Computed values

Compound  Space group  expt.  Method  Remark  Result
hexagonal ordered InSe0.5S0.5  P-6m2  -  PBE+D3(BJ)  -  elastic constant C13 12.89 GPa; elastic constant C33 37.18 GPa; elastic constant C44 9.02 GPa; Poisson's ratio (Hill average) 0.276
CsTlCl2  P-3m1  -  PBEsol  -  elastic constant C13 13.68 GPa; elastic constant C33 32.80 GPa; elastic constant C44 10.83 GPa; Poisson's ratio (Hill average) 0.331; longitudinal speed of sound in a polycrystal 2.412 km/s; transverse speed of sound in a polycrystal 1.213 km/s
tetragonal ordered Al0.5Ga0.5As  P4/mmm  -  r2SCAN  -  elastic constant C13 51.96 GPa; elastic constant C33 148.3 GPa; elastic constant C44 14.10 GPa; Poisson's ratio (Hill average) 0.360
SnSi5C6  P3m1  -  GFN1-xTB (tight binding)  -  elastic constant C13 82.83 GPa; elastic constant C33 425.6 GPa; elastic constant C44 96.19 GPa; Poisson's ratio (Hill average) 0.244; Vickers hardness (empirical estimate) 18.70 GPa; longitudinal speed of sound in a polycrystal 9.617 km/s
CuAu-ordered In0.5Ga0.5Sb  P-4m2  -  PBEsol  doubtful  elastic constant C13 33.99 GPa; elastic constant C33 68.11 GPa; elastic constant C44 31.09 GPa
rhombohedral ordered AlP0.5As0.5  R3m  -  LDA  -  elastic constant C13 41.42 GPa; elastic constant C33 160.9 GPa; elastic constant C44 40.42 GPa; Poisson's ratio (Hill average) 0.262; Vickers hardness (empirical estimate) 6.933 GPa; longitudinal speed of sound in a polycrystal 6.735 km/s
tetragonal CoCuAl2 intermetallic  P4/mmm  -  PBEsol  -  elastic constant C13 135.5 GPa; elastic constant C33 220.1 GPa; elastic constant C44 125.2 GPa; Drude plasma energy (mean over directions) 5.424 eV; Drude plasma energy (in the basal plane) 5.798 eV; Drude plasma energy (along c) 4.587 eV
wurtzite zinc(II) oxide  P6_3mc  C13 105.1 GPa (single crystal, 300 K), C33 209.5 GPa (wurtzite, 298 K), C44 42.47 GPa (single crystal, 300 K), Poisson's ratio 0.357 (zincite), longitudinal speed of sound 6400 m/s (hexagonal, point group 6mm, single crystal, extensional mode), transverse speed of sound 2.857 km/s (wurtzite, single crystal, 298 K, Hill average from single-crystal constants, ultrasonic pulse)  PBEsol  -  elastic constant C13 110.3 GPa; elastic constant C33 213.8 GPa; elastic constant C44 36.28 GPa; Poisson's ratio (Hill average) 0.372; longitudinal speed of sound in a polycrystal 5.928 km/s; transverse speed of sound in a polycrystal 2.674 km/s